Computed values

With GFN1-xTB (tight binding), we obtain for As3 In5 P2 in I-4m2 a mean atomic volume of 27.4 Å³ per atom. With r²SCAN, we obtain for O6 S1 Sb2 in C2/c (remark: doubtful: two programs disagree under PBEsol) a mean atomic volume of 14.3 Å³ per atom. With vdW-DF-C09, we obtain for fluorite-type PtAl2 in Fm-3m a mean atomic volume of 17.5 Å³ per atom. In the lab, it shows a volume of 17.20 Å³/atom (diffraction). Calculations on ScRhPdCu in Pmmm with GGA-PBEsol yield a mean atomic volume of 14.3 Å³ per atom.